First-principles data

[DFT (PBEsol)] YScSi2O7 (C2), +2.4% biaxial strain in the (001) plane: volume = 12.4 Å^3/atom
[EAM (force field)] hexagonal Mg₂Ni (P6₂22, hexagonal), +1.2% (101̄0) biaxial strain: volume = 19.4 Å^3/atom; vs experimental value: unstrained Mg2Ni (P6222): volume = 17.17 Å³/atom (diffraction)